First-principles data

DFT (r2SCAN) predicts that YAl3N4 [Cm] has a mean atomic volume of 12.2 Å^3/atom.
r²SCAN+rVV10 gives GeAs₂Te₄ [R-3m] a mean atomic volume of 27.5 Å^3/atom.
rev-vdW-DF2 gives TiTe₅ [Cmcm] a mean atomic volume of 31.5 Å^3/atom.
DFT (r2SCAN) predicts that Ba₂Sn₃O₈ [C2/m] has a mean atomic volume of 16.2 Å^3/atom.
hybrid DFT (HSE06) predicts that Al₅O₆(BO₃) [Cmc2₁] has a mean atomic volume of 10.9 Å^3/atom. In experiments on Al5O6(BO3) (Cmc21), the volume is 10.91 Å³/atom (diffraction).
r²SCAN+rVV10 predicts that RbTlS4 [P1] has a mean atomic volume of 28.4 Å^3/atom.
r²SCAN+rVV10 predicts that GaSb₂Te₂Cl₄ [P-1] has a mean atomic volume of 30.6 Å^3/atom. Experimentally, it has a volume of 30.49 Å³/atom (123 K, diffraction).
HSEsol gives CaCd₁₅Zn₈Se₁₆S₈ [P1] a mean atomic volume of 24.9 Å^3/atom.
DFT (r2SCAN) predicts that Sr₃AlO [P4/mmm] has a mean atomic volume of 27.6 Å^3/atom.
DFT (r2SCAN) predicts that Th₃Pd₂Si₄ [C2/m] has a mean atomic volume of 21.1 Å^3/atom.
revTPSS gives Zr₂GaC [P6₃/mmc] a mean atomic volume of 16.8 Å^3/atom.
DFT (r2SCAN) gives GdMnB₄ [Pbam] a mean atomic volume of 9.8 Å^3/atom. Experiment gives it a volume of 9.87 Å³/atom (diffraction).
vdW-DF-cx predicts that BaCa₁₇Ga₁₈Se₁₈S₂₇ [P3m1] has a mean atomic volume of 24.2 Å^3/atom.
DFT (PBEsol) gives Zr₂C [P-3m1] a mean atomic volume of 16.9 Å^3/atom.
DFT (r2SCAN) gives HfTa₃Ga₂ [P4/mmm] a mean atomic volume of 17.5 Å^3/atom.
DFT (r2SCAN) predicts that Ti₃O₅ [C2/m] (spin polarization neglected) has a mean atomic volume of 10.8 Å^3/atom. Experimentally, Ti3O5 (C2/m) has a volume of 10.93 Å³/atom (diffraction).
r²SCAN+rVV10 gives Zr₂TiTe₄ [C2/m] a mean atomic volume of 26.4 Å^3/atom.
rev-vdW-DF2 gives t-BaSnF₄ a mean atomic volume of 17.4 Å^3/atom.
r²SCAN+rVV10 predicts that Cu8Mg16In7TaSe32 [P1] has a mean atomic volume of 25.1 Å^3/atom.
DFT (r2SCAN) predicts that Ba₄In₂Te₂Se₅ [P4/mbm] has a mean atomic volume of 33.2 Å^3/atom.
DFT (r2SCAN) gives Y₇Rh₂Te₂ [Imm2] a mean atomic volume of 27.1 Å^3/atom.
DFT (PBEsol) gives NbMo₂O₆ [P4₂/mnm] a mean atomic volume of 11.2 Å^3/atom.
hybrid DFT (HSE06) gives Hg2Cd2ZnTe5 [I-4m2] a mean atomic volume of 34.1 Å^3/atom.
DFT (r2SCAN) gives BeSc₂₈Zr₄N₃₂ [P-43m] (spin polarization neglected) a mean atomic volume of 11.4 Å^3/atom.
DFT (r2SCAN) gives Ag2ZnSiTe4 [I-4] a mean atomic volume of 29.9 Å^3/atom.
r²SCAN+rVV10 gives NiAs-type NiBi a mean atomic volume of 18.9 Å^3/atom.
DFT (r2SCAN) gives ZrTiC [F-43m] a mean atomic volume of 15.5 Å^3/atom.
DFT (r2SCAN) predicts that Ba2NbO(PO4)2F [P21] has a mean atomic volume of 15.4 Å^3/atom.
DFT (r2SCAN) gives Sr₃Mn₂O₆ [I4/mmm] a mean atomic volume of 13.3 Å^3/atom.
DFT (r2SCAN) predicts that TaMnPt2 [P4/mmm] has a mean atomic volume of 15.5 Å^3/atom.
DFT (r2SCAN) predicts that PrCr₂Al₂₀ [Fd-3m] has a mean atomic volume of 16.3 Å^3/atom. When it is measured, the volume is 16.61 Å³/atom (298 K, diffraction).
r²SCAN+rVV10 gives Co₃Ga₂Ge₂ [Immm] a mean atomic volume of 12.9 Å^3/atom.